DFT results

With DFT-r2SCAN, we obtain for La2PtGe2 in I4_1md a net magnetic moment of 0.05 μB/atom.
With DFT-r2SCAN, we obtain for HfNb2O5 in P-1 a calculated least direct gap of 0.92 eV.
Calculations on Sr7LaGe2V6O24 in R-3m with DFT-r2SCAN yield a formation energy of -2.93 eV/atom.
With r²SCAN+rVV10, we obtain for CuSeS3 in P2_1 a volume of 20.1 Å³/atom.
Calculations on ErMo3 in P4/nmm with DFT-r2SCAN yield a density of 10.08 g/cm³, an energy above competing phases of 53 meV/atom and a states at Fermi level of 0.78 per eV per atom.
With DD-r²SCANH with spin-orbit coupling, we obtain for LiBa2TcO6 in Fm-3m an excess of the least direct gap over the band gap by DD-r2SCANH of 0.06 eV.
Calculations on V7O12 in R3c (double counting: following, kelvin: 600) with r²SCAN+DMFT at 600 K, paramagnetic yield a paramagnet's largest lasting local moment along one axis by DMFT of 1.91 μB.
With r²SCAN+U, we obtain for BaCo3(P2O7)2 in P21/c a shear modulus of 46 GPa and a Young's modulus of 119 GPa.
Calculations on Re3IrN in P-6m2 with DFT-r2SCAN yield a net magnetic moment of 0.00 μB/atom.
Calculations on NiPd2 in Pnma (double counting: fixed, bands: pbesol, kelvin: 300) with PBEsol+DMFT at 300 K with a fixed double counting, paramagnetic yield a paramagnet's gap by DMFT of 0.0 eV, a mass enhancement by DMFT of 2.26, an electronic heat capacity coefficient γ by DMFT, per formula unit of 51.6 mJ/(mol K²), a paramagnet's largest lasting local moment along one axis by DMFT of 0.50 μB and a largest instantaneous local moment along one axis by DMFT of 1.08 μB.
Calculations on the V2Fe4BeSi(11-20) surface in R-3m (without spin polarization) with DFT-r2SCAN yield a surface energy of 3.40 J/m2.
With r²SCAN+rVV10, we obtain for Bi14Mo5O36 in C2 a volume of 14.9 Å³/atom.
With DFT-r2SCAN, we obtain for ZrFeCo4Al2 in I41/amd a formation energy of -0.40 eV/atom.
Calculations on Cs3SmSb2 in Ibam with DFT-HSE06 (remark: 4f levels left out) yield a calculated least direct gap of 1.43 eV and a calculated band gap with spin-orbit coupling of 1.39 eV.
Calculations on Cs4CI3 in R-3m with DFT-HSE06 yield a strongest Raman line above 50 cm⁻¹ in HSE06 of 132 cm⁻¹, a scattering efficiency of the strongest Raman line above 50 cm⁻¹ in HSE06 of 81.7 10⁻⁹ per cm and steradian, a scattering efficiency of all the Raman lines above 50 cm⁻¹, longitudinal ones aside, in HSE06 of 171.7 10⁻⁹ per cm and steradian, a share of the strongest Raman line in the spectrum's area, in HSE06 of 48 % and a highest vibration at Γ, without the longitudinal shift, in HSE06 of 1887 cm⁻¹.
Calculations on ErZrSbO5 in P2/c with DFT-r2SCAN yield a formation energy of -3.10 eV/atom.
Calculations on Zr2Mn3Ga in P6_3/mmc with DFT-PBEsol yield a shear modulus of 80 GPa and a Young's modulus of 210 GPa.
With DFT-r2SCAN, we obtain for BaTa4Ni4 in Cmme (without spin polarization) a formation energy of -0.15 eV/atom.
With DFT-r2SCAN, we obtain for FeAuSi2 in P2_1 a density of 9.25 g/cm³, an energy above competing phases of 62 meV/atom, a cohesive energy of 4.51 eV/atom and a states at Fermi level of 0.13 per eV per atom.
Calculations on BiRu2O5 in P2_1 with r²SCAN+rVV10 yield a net magnetic moment of 0.02 μB/atom.
With r²SCAN+rVV10, we obtain for Cd3SnP2S2 in P-4 a volume of 25.1 Å³/atom.
With r²SCANh, we obtain for LiMgAlP2 in F-43m a calculated band gap of 2.20 eV.
With DFT-r2SCAN, we obtain for Nb2SiO7 in P-1 a formation energy of -2.91 eV/atom.
With r²SCAN+rVV10, we obtain for HgCd3Te4 in P-43m (temperature: 300) a lattice thermal conductivity along c at 300 K by the Boltzmann equation in r2SCAN of 1.24 W/(m K).
Calculations on InVO4 in P-1 with DFT-r2SCAN yield a formation energy of -2.24 eV/atom.
With r²SCAN+U, we obtain for CoF2 in P-31m a largest atomic moment of 2.66 μB, a magnetisation of 0.34 T and a lead of parallel spins over the best other order of -17 meV per magnetic atom. When CoF2 (rutile, P42/mnm) is measured, the ordered moment is 2.57 μB (powder, for Co, neutron diffraction).
Calculations on Cu2GaAlS4 in I-4 with DFT-r2SCAN yield a net magnetic moment of 0.00 μB/atom.
With r²SCAN+rVV10, we obtain for ZnFeAuSe3 in P2_12_12 a largest atomic moment of 3.30 μB, a magnetisation of 0.00 T, a size of the spin polarisation at Fermi level of 0.00 % and a lead of parallel spins over the best other order of -253 meV per magnetic atom.
With DFT-r2SCAN, we obtain for BaAu2NbS4 in Cm a net magnetic moment of 0.00 μB/atom.
Calculations on La9Co2Bi9 in I4/mmm (double counting: fixed, bands: r2scan, kelvin: 600) with r²SCAN+DMFT at 600 K with a fixed double counting, paramagnetic yield a paramagnet's gap by DMFT of 0.0 eV, a paramagnet's largest lasting local moment along one axis by DMFT of 0.99 μB and a largest instantaneous local moment along one axis by DMFT of 1.56 μB.
With PET-MAD, harmonic, on a structure that the potential relaxed and DFT didn't, we obtain for Y2TiSnO6 in P2_1/m a lowest optical phonon at Γ (negative if imaginary) by a learned potential of 19 cm⁻¹, a highest phonon at Γ without the LO shift by a learned potential of 768 cm⁻¹, a lowest phonon among the waves that double the cell (negative if imaginary) by a learned potential of 9 cm⁻¹, a most imaginary phonon (negative, or 0 if there is none) by a learned potential of 0 cm⁻¹, a top of the phonon spectrum by a learned potential of 848 cm⁻¹ and a mean phonon frequency by a learned potential of 330 cm⁻¹.
With DFT-r2SCAN, we obtain for La2In3N5 in Cmc2_1 a net magnetic moment of 0.00 μB/atom.